Simulation summary

Formula; Space group; System; Method; Result; observed
α-LiAlO2; No. 166; uniaxially strained by -1.5% along [0001]; DFT-PBE; "length of lattice vector a 2.828 angstrom; c 14.12 angstrom; crystal density 3.358 g/cm³; mean nearest-neighbour distance 1.971 angstrom; min. Al–1NN distance 1.927 angstrom; d_max from Al to its first coordination shell 1.927 angstrom"; "unstrained LiAlO2 (R-3m): a = 2.799, c = 14.18 Å; unstrained LiAlO2 (α, R-3m): density = 3.401 g/cm³"
Pb2ZrTiO6; R3m; -; DFT-PBEsol; ΔE (vs. I4mm phase) -0.94 meV atom⁻¹; -
HfZrTi2Si4; No. 47; -; DFT-PBEsol; ΔHf -0.57 eV per atom; -
Zn5S4Te; I-4m2; -; PET-OMat-S (machine-learned potential); "G_Hill 29.22 GPa; VRH Young's modulus 75.72 GPa; stiffness matrix element C11 111.0 GPa; stiffness matrix element C12 25.77 GPa; stiffness matrix element C13 49.49 GPa; stiffness matrix element C33 84.70 GPa"; -
YCd; Pm-3m; -; DFT-PBEsol; "crystal density 6.648 g/cm³; mean nearest-neighbour distance 3.196 angstrom; length of lattice vector a 3.691 angstrom; Y-site bond length averaged over the 8 nearest neighbours 3.196 angstrom"; a = 3.719 Å (CsCl type, 298 K)
thortveitite-type Mg2P2O7; -; -; DFT-PBEsol; "min. P–1NN distance 1.530 angstrom; d_max from P to its first coordination shell 1.579 angstrom"; -
zinc-blende CdS; F-43m; -1.5% biaxial strain in the (110) plane, other dimensions held; PET-OMAD-S (machine-learned potential); "energy relative to the unstrained structure 4.720 meV atom⁻¹; mean in-plane stress σ∥ (positive = tensile) -2.108 GPa"; -
Tl4C3; No. 166; -; PET-MAD-S 1.6 (machine-learned potential); "G_Hill 35.41 GPa; VRH Young's modulus 90.67 GPa; stiffness matrix element C11 142.2 GPa; stiffness matrix element C12 62.97 GPa; stiffness matrix element C13 32.81 GPa; stiffness matrix element C33 97.94 GPa"; -
MgHg4S5; I-4m2; -; mBJ; electron band mass 0.17 m_0; -
WMoTe4; No. 187; at 6 GPa; r2SCAN+rVV10; electron band mass 0.38 m_0; -
BSb; -; nanosheet; DFT-PBE; IP 4.51 eV; -
W6CoPt; No. 123; -; MACE-MPA-0 (machine-learned potential); volume 15.1 Å³/atom; -